First-principles data

Task: estimate the HSE06 result for RbHgF2 [No. 139].
Answer: computed minimum vertical gap between the valence and conduction bands 3.43 eV

Q: What does HSE06 give for Rb2Nb3Tc3Te6 [P-6]?
A: The computed minimum vertical gap between the valence and conduction bands is 1.08 eV.

Q: What does HSE06 give for MgTi2TaN5 [Cm]?
A: The computed minimum vertical gap between the valence and conduction bands is 2.48 eV.

Q: What does HSE06 give for Ca2Mn3O8 [No. 12]?
A: The computed minimum vertical gap between the valence and conduction bands is 3.57 eV.

Q: What does HSE06+D3 give for PtS [P42/mmc]?
A: The computed minimum vertical gap between the valence and conduction bands is 1.91 eV and the D_calc is 10.49 g/cc.
In the lab, it shows an optical gap of 0.8 eV (298 K) and a density of 10.25 g/cm³ (tetragonal, 298 K).

Task: estimate the HSE06 result for MgBeO2 [I-42d].
Answer: computed minimum vertical gap between the valence and conduction bands 6.52 eV

Q: What does HSE06 give for Ag2BaGeS4 [I-42m]?
A: The computed minimum vertical gap between the valence and conduction bands is 2.17 eV.

Task: estimate the HSE06 result for AuScO2 [No. 166].
Answer: computed minimum vertical gap between the valence and conduction bands 2.95 eV, D_calc 8.23 g/cc and E_hull (compound itself excluded from the hull) 18 meV/atom

Q: What does HSE06 give for Rb2AuI7 [No. 139]?
A: The computed minimum vertical gap between the valence and conduction bands is 1.22 eV.

Q: What does HSE06 give for antifluorite potassium telluride?
A: The computed minimum vertical gap between the valence and conduction bands is 2.96 eV, the D_calc is 2.48 g/cc and the E_hull (compound itself excluded from the hull) is -181 meV/atom.
When it is measured, the density is 2.52 g/cm³ (fluorite, pycnometric).

Task: estimate the HSE06 result for Bi2TeSe2 [R3m].
Answer: computed minimum vertical gap between the valence and conduction bands 0.80 eV
In the lab, Bi2TeSe2 (alloy, R-3m) shows a band gap of 0.25 eV (ARPES at 10-80 K).

Q: What does HSE06 give for lutetium oxybromide (LuOBr) [No. 129]?
A: The computed minimum vertical gap between the valence and conduction bands is 5.50 eV.

Q: What does HSE06 give for gallium(III) bromide (GaBr3) [No. 14]?
A: The computed minimum vertical gap between the valence and conduction bands is 4.51 eV.

Q: What does r²SCAN give for Na4Ni3FeO8 [No. 12]?
A: The computed minimum vertical gap between the valence and conduction bands is 0.29 eV.

Q: What does HSE06 give for Ba2BiInO6 [Fm-3m]?
A: The computed minimum vertical gap between the valence and conduction bands is 0.89 eV.

Task: estimate the HSE06+D3 result for vanadyl trifluoride (VOF3) [No. 102].
Answer: computed minimum vertical gap between the valence and conduction bands 5.62 eV and D_calc 3.05 g/cc
In experiments on VOF3 (phase not stated), the density is 2.459 g/cm³ (293 K, pycnometry).

Task: estimate the HSE06 result for AgAuO2 [No. 14].
Answer: computed minimum vertical gap between the valence and conduction bands 2.21 eV, D_calc 9.46 g/cc and E_hull (compound itself excluded from the hull) -16 meV/atom

Q: What does HSE06 give for germanium oxide (GeO2) [No. 119]?
A: The computed minimum vertical gap between the valence and conduction bands is 5.78 eV, the D_calc is 3.29 g/cc and the E_hull (compound itself excluded from the hull) is 20 meV/atom.
Experimentally, GeO2 (amorphous) has a density of 3.62 g/cm³. Experimentally, GeO2 (rutile, P42/mnm) has a band gap of 4.68 eV.

Task: estimate the HSE06 result for potassium hexachloroplumbate (K2PbCl6) [No. 14].
Answer: computed minimum vertical gap between the valence and conduction bands 2.76 eV

Q: What does HSE06 give for Li4Sr3Ge2N6 [No. 12]?
A: The computed minimum vertical gap between the valence and conduction bands is 3.63 eV.

Task: estimate the HSE06 result for CaS2O6 [No. 148].
Answer: computed minimum vertical gap between the valence and conduction bands 7.07 eV

Q: What does GGA-PBE give for RbBaTaSe4 [P21/m]?
A: The computed minimum vertical gap between the valence and conduction bands is 2.10 eV.

Q: What does HSEsol give for KAu3S2 [No. 186]?
A: The computed minimum vertical gap between the valence and conduction bands is 3.01 eV and the D_calc is 6.91 g/cc.

Task: estimate the HSE06 result for LaAgTi2O6 [No. 123].
Answer: computed minimum vertical gap between the valence and conduction bands 3.66 eV, D_calc 6.27 g/cc and E_hull (compound itself excluded from the hull) 31 meV/atom

Task: estimate the HSE06 result for Cs5I4Br [No. 166].
Answer: computed minimum vertical gap between the valence and conduction bands 5.11 eV

Q: What does HSE06 give for Al3HTe4 [Cm] (no spin)?
A: The computed minimum vertical gap between the valence and conduction bands is 1.88 eV and the D_calc is 3.84 g/cc.

Q: What does HSE06 give for NaAgLuF5 [No. 26]?
A: The computed minimum vertical gap between the valence and conduction bands is 5.09 eV.

Task: estimate the r²SCAN result for trigonal magnesium arsenide.
Answer: computed minimum vertical gap between the valence and conduction bands 1.69 eV
When Mg3As2 (cubic, Ia-3) is measured, the band gap is 2.6 eV.

Q: What does r²SCAN+rVV10 give for RbNaCaCl4 [No. 91]?
A: The computed minimum vertical gap between the valence and conduction bands is 5.36 eV.

Task: estimate the HSE06 result for potassium indium tungstate (KInW2O8) [No. 148].
Answer: computed minimum vertical gap between the valence and conduction bands 6.04 eV

Q: What does HSE06 give for Sr2ZnO2I2 [No. 64]?
A: The computed minimum vertical gap between the valence and conduction bands is 3.66 eV.

Task: estimate the HSE06 result for K2Cu2TiS4 [C222].
Answer: computed minimum vertical gap between the valence and conduction bands 2.86 eV
Experiment gives K2Cu2TiS4 (P42/mcm) a band gap of 2.04 eV (optical absorption).